Calculated properties

Task: estimate the HSE06 result for Hf3SnO8 (hafnium tin oxide) in P-1, No. 2.
Answer: theoretical bandgap 5.05 eV

Task: estimate the r²SCAN result for Th2Fe2Ge2N in C2/m.
Answer: theoretical bandgap 0.00 eV

Q: What does GW (G₀W₀@r²SCAN) give for Cd2BeO3 (cadmium beryllium oxide) in Cmc21, No. 36 (start: r²SCAN)?
A: The theoretical bandgap is 2.41 eV.

Task: estimate the HSE06 result for Ba4PdO6 in R-3c.
Answer: theoretical bandgap 2.90 eV

Q: What does HSE06 give for Ca6ThO8 (calcium thorium oxide) in Fm-3m, No. 225?
A: The theoretical bandgap is 5.12 eV.

Task: estimate the HSE06 result for Al2VO5 (aluminum vanadium oxide) in Cmcm, No. 63.
Answer: theoretical bandgap 2.25 eV

Task: estimate the evGW0 result for intermetallic Ba3Sn2 in P43212, No. 96.
Answer: theoretical bandgap 0.81 eV

Task: estimate the HSE06 result for Y2Ga3Al3(BO3)8 in P1.
Answer: theoretical bandgap 7.13 eV

Task: estimate the DD-r²SCANH with spin-orbit coupling result for Ba2BiNbO6 (barium bismuth niobium oxide) in R-3, No. 148.
Answer: theoretical bandgap 3.23 eV
When Ba2BiNbO6 (double perovskite, R-3) is measured, the band gap is 2.8 eV (film, 300 K, UV-vis-NIR absorption).

Q: What does HSE06+D3 give for Na2CdSnS4 in I-4?
A: The theoretical bandgap is 3.08 eV.

Q: What does HSE06 give for In8(AsClF5)(AsF6)7 in P1, No. 1?
A: The theoretical bandgap is 4.25 eV.

Task: estimate the an optimally tuned hybrid with spin-orbit coupling result for Ag3TaS4 (silver tantalum sulfide) in P-43m, No. 215.
Answer: theoretical bandgap 3.27 eV

Q: What does r²SCAN give for intermetallic YCuGa2 in Cmmm, No. 65?
A: The theoretical bandgap is 0.00 eV.

Q: What does HSE06 give for AgGePS in Pca21, No. 29?
A: The theoretical bandgap is 1.67 eV.

Q: What does r²SCAN give for Mg2Si5N8 in Cc, No. 9?
A: The theoretical bandgap is 3.85 eV.

Q: What does r²SCAN give for Sr2MgTeO6 in C2/m, No. 12?
A: The theoretical bandgap is 3.55 eV.

Task: estimate the HSE06 result for Na2Pb3S4 (sodium lead sulfide) in R-3m, No. 166.
Answer: theoretical bandgap 1.50 eV

Q: What does r²SCAN give for Sc4Rh2In5 in P2/m?
A: The theoretical bandgap is 0.00 eV.

Q: What does B3LYP give for Pb7GaZr8O24 (lead gallium zirconium oxide) in P1, No. 1?
A: The theoretical bandgap is 2.14 eV.

Task: estimate the HSE06 result for AlSi31O64 in C2.
Answer: theoretical bandgap 0.69 eV

Task: estimate the HSE06 result for RaSr11V24O72 (radium strontium vanadium oxide) in Pm, No. 6.
Answer: theoretical bandgap 4.32 eV

Task: estimate the r²SCAN+U result for beta-MoO3 in P21/c, No. 14.
Answer: theoretical bandgap 2.26 eV
Experiment gives MoO3 (Pnma) a band gap of 2.8 eV (powder, diffuse reflectance).

Task: estimate the r²SCAN result for intermetallic Pr12Ni6In in Im-3, No. 204 (remark: 4f levels left out).
Answer: theoretical bandgap 0.00 eV

Q: What does HSE06 give for Pb27Sn8MoTe36 (lead tin molybdenum telluride) in Pmm2, No. 25?
A: The theoretical bandgap is 0.00 eV.

Q: What does HSE06 give for Ag2SiS3 in P21/c?
A: The theoretical bandgap is 2.52 eV.

Q: What does r²SCAN+rVV10 give for NaTbP2S6 in P-1, No. 2 (remark: 4f levels left out)?
A: The theoretical bandgap is 2.89 eV.

Q: What does G0W0 with spin-orbit coupling give for MgZn2Se3 (magnesium zinc selenide) in Cc, No. 9?
A: The theoretical bandgap is 3.14 eV.

Task: estimate the r²SCAN+U result for BaMg2V2O8 (barium magnesium vanadium oxide) in I41/acd, No. 142.
Answer: theoretical bandgap 4.03 eV

Task: estimate the r²SCAN result for intermetallic Er2Au in Pnma, No. 62 (remark: 4f levels left out).
Answer: theoretical bandgap 0.00 eV

Q: What does GW (G₀W₀@r²SCAN) give for HfW2O8 (hafnium tungsten oxide) in C2/c, No. 15 (start: r²SCAN)?
A: The theoretical bandgap is 5.69 eV.

Task: estimate the r²SCAN+D4 result for LiPH2Se2 in C2/m.
Answer: theoretical bandgap 1.92 eV

Task: estimate the HSE06 result for InHf3N2 (indium hafnium nitride) in P63/mmc, No. 194.
Answer: theoretical bandgap 0.00 eV